DFT results

formula	symmetry	system	measured	method	remark	result
CrTaO4 (chromium tantalate)	I41md, tetragonal	+2% biaxial strain in the (001) plane	-	PBE	-	maximum site-projected spin moment 2.986 μB
SnSiGe2	P-4m2	+3.6% uniaxial strain along [001]	-	r2SCAN	-	ΔE vs. the undeformed cell 8.874 meV per atom; uniaxial stress (tension positive) 3.388 GPa
B31 nickel monosilicide	-	+3% biaxial strain in the (001) plane, other dimensions held	-	PBE	-	lowest zone-centre optic mode frequency (negative when imaginary) 137.4 cm-1
ordered Mg0.4Zn0.6O	R3m, rhombohedral	-0.8% biaxial strain in the (0001) plane	-	rigid-ion Morse (force field)	-	ΔE vs. the undeformed cell 1.126 meV per atom; ⟨σ_∥⟩ (tension positive) -1.930 GPa
BeMnV	Ama2, orthorhombic	+1.5% biaxial strain in the (001) plane	-	AM05	-	D(E) averaged from about 0.4 eV below to about 0.4 eV above E_F 0.846 states/eV per atom
CuS (copper(II) sulfide)	Fm-3m, cubic	-	CuS (covellite, P63/mmc): density 4.682 g/cm³ (298 K, X-ray density)	PBEsol	-	mass density 5.714 g/cm^3; mean NN distance 2.404 angstrom; unit cell dimension a 4.808 angstrom; mean distance d_avg of the 6 nearest atoms from the S site 2.404 angstrom
ZrO2	Pca21	-0.8% uniaxial strain along [001]	unstrained ZrO2 (monoclinic, P21/c): smallest direct gap 5.3 eV (electron energy loss spectroscopy)	r2SCAN+rVV10	-	computed E_g (direct) 4.512 eV
SiV	Cmmm, orthorhombic	-	-	r2SCAN	-	D(E) averaged from about 0.4 eV below to about 0.4 eV above E_F 0.657 states/eV per atom
CoMnNa2O4	P2/c, monoclinic	-	-	PBE+U	-	unit cell dimension a 5.647 angstrom; b-axis length 6.116 angstrom; cell length c 5.197 angstrom; conventional-cell β 108.1 degrees
Nb2TiRe	P2/m	-	-	MACE-MPA-0 (machine-learned potential)	without LO-TO splitting	maximum zone-center phonon frequency (no LO-TO splitting) 249 cm-1
ordered Ga0.25Al0.75As	Cm, monoclinic	+1.5% shear strain between [001] and [010]	-	LDA	-	electron effective mass 0.13 m_0
Fe5GeNiSn	Amm2, orthorhombic	-	-	TPSS	-	net magnetic moment μ 1.48 μ_B/atom
MoTaW2	P2/m, monoclinic	-	-	r2SCAN	without LO-TO splitting	maximum zone-center phonon frequency (no LO-TO splitting) 244 cm-1
ordered Ge0.25Si0.75	C2/m, monoclinic	-	-	HSE06@PBE	-	computed E_g (direct) 1.435 eV
B5InN6	Cm, monoclinic	-	-	r2SCAN	-	electron effective mass 0.52 m_0
SnBr4	P21/c	-	-	LDA	-	computed E_g (direct) 2.315 eV